Calculated properties

Q: What does GFN1-xTB (tight binding) give for w-boron nitride (at 2 GPa)?
A: The average volume per atom is 5.9 A^3/atom.
In the lab, BN (F-43m) at ambient pressure shows a volume of 5.91 Å³/atom (diffraction).

Q: What does revPBE+D3(BJ) give for SnGeN$_2$ in R$\bar{3}$m (remark: doubtful: it includes the strain energy of another functional's geometry)?
A: The formation enthalpy is 0.43 eV/atom.

Task: estimate the PBE result for TiNb4VN6 in Pmm2.
Answer: electronic density of states near the Fermi level (within about 0.4 eV) 0.526 states/eV per atom

Q: What does r2SCAN give for GdFeO3-type SRO (-1.2% biaxial strain in the (100) plane)?
A: The largest Ru–ligand distance in the first coordination shell is 1.994 Å and the strain component in the direction normal to (100) is 1.557 %.

Task: estimate the PBEsol result for Sn$_3$GeSi$_2$N$_8$ in Pm (+3% biaxial strain in the (001) plane, other dimensions held) (remark: doubtful).
Answer: directional harmonic mean hole mass ⟨1/m$_h$*⟩⁻¹ 1.821 m₀

Q: What does PBEsol give for TaNb in P4/mmm (remark: without LO-TO splitting)?
A: The highest-frequency Γ mode without LO–TO splitting is 195 1/cm.

Q: What does r2SCAN give for silver indium tungstate (AgInW$_2$O$_8$) in P2/c (-1.6% biaxial strain in the (001) plane)?
A: The average volume per atom is 12.4 A^3/atom.
When unstrained AgInW2O8 (P2/c) is measured, the volume is 12.95 Å³/atom (diffraction).

Task: estimate the GFN1-xTB (tight binding) result for wurtzite AlP in P63mc.
Answer: second-order elastic constant C$_{44}$ 30.79 GPa, isotropic Poisson ratio (VRH) 0.269, H$_V$ (empirical estimate) 5.572 GPa, longitudinal acoustic velocity (polycrystalline average) 7.224 km/s, transverse wave speed c$_T$ in a polycrystalline solid 4.062 km/s and θ$_D$^el 483.8 K
Experiment gives AlP (F-43m) a microindentation hardness of 5.5 GPa and a Debye temperature of 687 K (300 K).

Q: What does GFN1-xTB (tight binding) give for Ga3AlN4 in Pm (-3% biaxial strain in the (001) plane)?
A: The E$_{strain}$ is 14.90 meV atom⁻¹ and the half-trace of the in-plane stress tensor (compression negative) is -6.415 GPa.

Task: estimate the PBE result for ZrTaC2 in Pmm2 (-0.5% biaxial strain in the (010) plane).
Answer: unit-cell parameter a 2.881 Å, b lattice parameter 3.159 Å, c lattice constant 5.489 Å, mass per unit volume 9.849 g/cm3, mean nearest-neighbour (NN) spacing 2.275 Å and minimum first-shell distance around Ta 2.224 Å

Task: estimate the PBEsol result for rutile-type iridium dioxide (at 4 GPa).
Answer: average volume per atom 10.5 A^3/atom
Measurements on IrO2 (P42/mnm) at ambient pressure find a volume of 10.68 Å³/atom (diffraction).

Q: What does PBE give for ScGa$_3$O$_6$ in Cm (-3.6% biaxial strain in the (001) plane)?
A: The directional harmonic mean hole mass ⟨1/m$_h$*⟩⁻¹ is 3.201 m₀, the E$_{strain}$ is 26.63 meV atom⁻¹ and the half-trace of the in-plane stress tensor (compression negative) is -10.07 GPa.

Q: What does PBE+D3 give for Sn$_2$S$_3$Se in P3m1 (+2.25% shear strain between [11-20] and [1-100])?
A: The calculated direct gap E$_g$,dir is 1.017 eV.

Task: estimate the MACE-MPA-0 (machine-learned potential) result for Si$_7$C$_4$Ge$_3$ in Imm2 (-3.6% biaxial strain in the (001) plane, other dimensions held).
Answer: E$_{strain}$ 35.28 meV atom⁻¹ and half-trace of the in-plane stress tensor (compression negative) -12.70 GPa

Task: estimate the PBE result for Pd$_2$SiGe in P2$_1$ (-3% uniaxial strain along [010]).
Answer: unit-cell parameter a 5.017 Å, b lattice parameter 4.581 Å, c lattice constant 5.577 Å, mass per unit volume 8.188 g/cm3, mean nearest-neighbour (NN) spacing 2.475 Å and minimum first-shell distance around Pd 2.410 Å

Q: What does PBEsol give for WZrN$_2$ in P$\bar{3}$m1?
A: The bulk modulus B is 318 GPa.

Task: estimate the HSE03 result for a sheet of HfSeTe.
Answer: electron affinity 4.67 eV

Task: estimate the PET-OMAD-S+D3(BJ) (machine-learned potential) result for BiCu$_3$S$_3$ in P2$_1$2$_1$2$_1$ (-1.2% biaxial strain in the (100) plane).
Answer: E$_{strain}$ 1.424 meV atom⁻¹ and half-trace of the in-plane stress tensor (compression negative) -1.128 GPa

Task: estimate the PBE result for VHfSi$_2$ in Cmmm.
Answer: Fermi-level density of states 0.528 states/eV per atom and Fermi velocity averaged over the Fermi surface 3.853 10⁵ m/s

Q: What does rev-vdW-DF2 give for ReSnS$_2$Se$_2$ in P3m1?
A: The formation enthalpy is -0.11 eV/atom.

Q: What does LDA give for CrNaK$_3$Cl$_6$ in R$\bar{3}$m (at 8 GPa)?
A: The net spin moment is 0.36 μB per atom.

Q: What does PBEsol give for InSc$_4$N$_5$ in C2/m (-0.8% uniaxial strain along [001])?
A: The unit-cell parameter a is 10.54 Å, the b lattice parameter is 3.202 Å, the c lattice constant is 7.738 Å, the mass per unit volume is 5.303 g/cm3, the mean nearest-neighbour (NN) spacing is 2.208 Å and the minimum first-shell distance around In is 2.307 Å.

Q: What does PET-OMat-S (machine-learned potential) give for Be$_2$HgCdSe$_4$ in P3m1?
A: The average volume per atom is 23.4 A^3/atom.

Task: estimate the PET-OMat-S (machine-learned potential) result for WMoO$_5$ in I4mm (remark: without LO-TO splitting).
Answer: highest-frequency Γ mode without LO–TO splitting 936 1/cm

Task: estimate the LDA result for Al4As3P in P-43m.
Answer: bulk modulus B 79 GPa

Q: What does PET-OMat-S (machine-learned potential) give for Ni$_4$Pd$_2$PtFe in Pmm2 (+0.5% biaxial strain in the (010) plane)?
A: The E$_{strain}$ is 0.445 meV atom⁻¹ and the half-trace of the in-plane stress tensor (compression negative) is 1.085 GPa.

Task: estimate the PBE result for scandium tantalate (ScTaO$_4$) in Cmmm.
Answer: directional harmonic mean hole mass ⟨1/m$_h$*⟩⁻¹ 2.031 m₀

Q: What does PW91 give for hexagonal potassium antimonide?
A: The formation enthalpy is -0.52 eV/atom.
Measurements on K3Sb (P63/mmc) find a formation enthalpy of -45 kcal/mol (Na3Bi type, 298 K).

Q: What does optB86b-vdW give for ZnHgSiSe$_2$S$_2$ in P$\bar{4}$ (-3% biaxial strain in the (110) plane)?
A: The electron effective mass is 0.17 m₀.

Q: What does PBEsol give for ZnMg$_3$O$_4$ in Pmmm (-3% uniaxial strain along [100])?
A: The lowest q = 0 optical phonon frequency ν$_{opt}$ (minus sign if imaginary) is 160.4 1/cm and the average ε$_∞$ is 3.597.

Task: estimate the HSE06 result for Ge$_4$SSe$_2$Te in Pm.
Answer: calculated E$_{gap}$ 1.14 eV

Task: estimate the PBEsol result for TaHfO$_4$ in P2$_1$/c.
Answer: formation enthalpy -3.09 eV/atom